crystal, symmetry, case, method, remark, result, lab value
Ni3S2, R32, "(0001) surface, 9.3 Å film", PBEsol, -, work function Φ 5.33 eV, -
hcp Al(11-20) surface, -, 11.4 Å film, PBEsol, -, work function Φ 4.10 eV, Al (Fm-3m): work function 4.3 eV (approximate)
WTi3C4, R-3m, "Mg substituting for Ti (site 2 of 2), 1 in 12", PBE, -, substitution energy E_sub 3.81 eV, -
tetragonal In₂Au₄Rb(101) surface, I4/mcm, 15.1 Å film, r2SCAN+SOC, doubtful: it includes the strain energy of another functional's geometry, surface energy 0.62 J/m², -
rhombohedral Ta₃Hf₂C₅, R-3m, "oxygen at the carbon position (site 2 of 3), 6.67% O", r2SCAN, -, "near-Fermi-level density of states (DOS, window half-width ≈ 0.4 eV) 0.233 states/eV per atom", -
monoclinic K₆Si₂O₇, P2₁/c, "neutral vacancy on the oxygen sublattice (site 2 of 4), 30-atom cell, from the pure elements", MACE-MPA-0+D3(BJ) (machine-learned potential), -, formation energy 6.16 eV, -
tetragonal Ru₄GeB, P4mm, -, optB86b-vdW, -, V/N 13.2 Å^3/atom, -
SnSiGe2, P-4m2, "neutral Si vacancy, 32-atom cell, from the pure elements", PBEsol, doubtful, formation energy 2.11 eV, -
rhombohedral ZrNCl, R-3m, "two-dimensional structure, 1 layer", HSE06, -, computed E_gap 2.91 eV, bulk ZrNCl (R-3m): band gap 2.5 eV
trigonal TiZr₂Hf₃C₃N₃, P31m, -, rVV10, -, "near-Fermi-level density of states (DOS, window half-width ≈ 0.4 eV) 0.331 states/eV per atom", -
tetragonal FeLiP(100) surface, P4/nmm, 5.5 Å film, PBE, doubtful, "near-Fermi-level density of states (DOS, window half-width ≈ 0.2 eV) 0.913 states/eV per atom", -
rock-salt SnAs, Fm-3m, -, PBE, -, bulk modulus B 64 GPa, -
orthorhombic TaTiSi₄, Amm2, "neutral vacancy on the silicon sublattice (site 3 of 4), 30-atom cell, from the pure elements", MACE-MPA-0 (machine-learned potential), -, formation energy 1.54 eV, -
hexagonal TaP(11-20) surface, P-6m2, 9.9 Å film, PBEsol, -, "near-Fermi-level density of states (DOS, window half-width ≈ 0.2 eV) 0.486 states/eV per atom", -
trigonal ordered CdSe₀.₅Te₀.₅(11-20) surface, P3m1, 8.9 Å film, PBE0@PBE, -, ionisation energy 6.42 eV, -
trigonal NiCdO₂(11-20) surface, P3m1, 8.1 Å film, LDA, -, work function Φ 4.88 eV, -
monoclinic ordered Ge₀.₁₂₅Si₀.₈₇₅, Pm, "neutral vacancy on the germanium sublattice (site 2 of 2), 32-atom cell", PBEsol, -, mean radial shift ⟨Δr⟩ of the defect's first neighbours (negative if inward) -0.278 Å; maximum host-atom displacement 0.355 Å, -
cubic NbLuBa₂O₆, Fm-3m, "neutral lutetium on the barium site, 30-atom cell", LAK, "doubtful: the moment doesn't fit the electron count, so bands are partly filled on this k-mesh", total magnetic moment per cell 0.784 Bohr magnetons; max. atomic spin moment ms 0.458 Bohr magnetons, -
monoclinic TiHfS₂Se₂, Cm, "two-dimensional structure, 1 layer", LDA (VWN), doubtful, "near-Fermi-level density of states (DOS, window half-width ≈ 0.2 eV) 0.113 states/eV per atom", -
rhombohedral AlGaIn₂O₆, R3, "tin at the aluminum position, 1 in 4", PET-OMat-S (machine-learned potential), -, substitution energy E_sub 3.97 eV, -
rhombohedral LaAlO3, R-3c, -, GW (G₀W₀@PBE), -, computed E_gap 5.83 eV, "band gap 5.6 eV (single crystal, optical measurement)"
monoclinic HfGeO₄(001) surface, P2/c, 9.9 Å film, HSEsol, -, ionisation energy 6.95 eV, -
VMoN2, P-6m2, "neutral V vacancy, 32-atom cell, from the pure elements", PW91, doubtful: it includes the strain energy of another functional's geometry, formation energy 2.85 eV, -
trigonal Co₃Ti₃Ge₂Si, P3, "neutral vacancy on the germanium sublattice (next to 6 Co and 3 Ti), 27-atom cell", PBE, -, "near-Fermi-level density of states (DOS, window half-width ≈ 0.4 eV) 0.814 states/eV per atom", -
rock-salt NaBr(110) surface, Fm-3m, 6.4 Å film, SCAN, -, CBM depth below vacuum 1.98 eV, NaBr (Fm-3m): electron affinity 0.4 eV (experimental parameter quoted from the review by Poole et al.)
tetragonal Al₃AuLa, I4mm, "neutral vacancy on the gold sublattice, 25-atom cell", PBEsol, -, "near-Fermi-level density of states (DOS, window half-width ≈ 0.4 eV) 0.350 states/eV per atom", -
monoclinic GeSSe, C2, "gallium at the germanium position, 1 in 12", PBE+D3(BJ), "doubtful: the moment doesn't fit the electron count, so bands are partly filled on this k-mesh", computed widest gap in the density of states around EF 1.542 eV; computed occupied-unoccupied gap 0.000 eV, -
AlSb, R-3m, -, PBE+D3(BJ), -, "near-Fermi-level density of states (DOS, window half-width ≈ 0.2 eV) 0.430 states/eV per atom; average electron speed at the Fermi level 11.13 10⁵ m/s", -
Bi2MnFeO6, R3, -, PET-OMat-S (machine-learned potential), -, V/N 12.9 Å^3/atom, -
monoclinic GaAlPbO₄, Cc, -, PBE0@PBE, -, computed E_gap 5.75 eV, -
hexagonal NbTa₃Hf₂N₆, P-6m2, "antimony at the niobium position, 1 in 4", PET-OMat-S (machine-learned potential), -, substitution energy E_sub 5.76 eV, -
monoclinic Al₃Ga₂P₂As₃, Cm, -, PET-OMat-S (machine-learned potential), -, heat of formation -0.46 eV atom⁻¹, -